Calculated properties

According to DFT-r2SCAN, FeOTe (space group Cmmm) has a volume of 17.0 A^3/atom. According to DFT-r2SCAN, Ca$_4$In$_2$Sn$_5$ (space group P2/m) has a volume of 27.2 A^3/atom. At the r2SCAN+rVV10 level, BaCuAs (space group P213) shows a volume of 24.6 A^3/atom. According to DFT-r2SCAN, Pd$_5$CuGa$_6$ (space group Cmmm) has a volume of 14.4 A^3/atom. According to DFT-r2SCAN, La$_2$Cu$_2$Ga (space group Cmmm) has a volume of 22.6 A^3/atom. According to DFT-r2SCAN, CaCoPt$_2$Si$_2$ (space group Cmmm) has a volume of 15.5 A^3/atom. At the DFT-r2SCAN level, Mn$_6$RuIr (space group P4/m) shows a volume of 13.8 A^3/atom. At the r2SCAN+U level, CoGaCrO$_4$ (space group P4$_1$22) shows a volume of 10.4 A^3/atom. At the DFT-r2SCAN level, LiGaMo$_2$O$_8$ (space group P-1) shows a volume of 13.0 A^3/atom. When it is measured, the volume is 12.93 Å³/atom (293 K, diffraction). At the DFT-r2SCAN level, BiOTeSe$_2$ (space group P4/nmm) shows a volume of 23.0 A^3/atom. According to DFT-r2SCAN, VW4Mo2 (space group P-1) has a volume of 15.5 A^3/atom. At the DFT-r2SCAN level, ZrPd$_2$Zn$_3$ (space group P6/mmm) shows a volume of 15.9 A^3/atom. At the DFT-r2SCAN level, ScRu$_2$Si (space group Fm-3m) shows a volume of 14.1 A^3/atom. At the DFT-r2SCAN level, filled skutterudite LaOs$_4$P$_{12}$ shows a volume of 15.7 A^3/atom. At the DFT-r2SCAN level, In$_5$Ga$_6$Sn (space group C2/m) shows a volume of 22.3 A^3/atom. According to DFT-r2SCAN, Bi2OF4 (space group C2/c) has a volume of 14.1 A^3/atom. According to DFT-r2SCAN, V3Cr3As2 (space group R32) has a volume of 12.4 A^3/atom. According to DFT-r2SCAN, Ta$_{14}$NbSn (space group Cmmm) has a volume of 18.2 A^3/atom. According to DFT-r2SCAN, Sc2Pd3Ga (space group P-3m1) has a volume of 16.6 A^3/atom. At the r2SCAN+rVV10 level, PO2F (space group P212121) shows a volume of 12.1 A^3/atom. According to DFT-r2SCAN, YRh$_2$Sn (space group P4/mmm) has a volume of 18.1 A^3/atom. At the DFT-r2SCAN level, Fr$_3$GaF$_6$ (space group Fm-3m) shows a volume of 21.9 A^3/atom. At the DFT-r2SCAN level, Ni$_2$ZnGa$_2$ (space group P4/mbm) shows a volume of 12.9 A^3/atom. At the DFT-r2SCAN level, LaPtSn2 (space group Immm) shows a volume of 24.9 A^3/atom.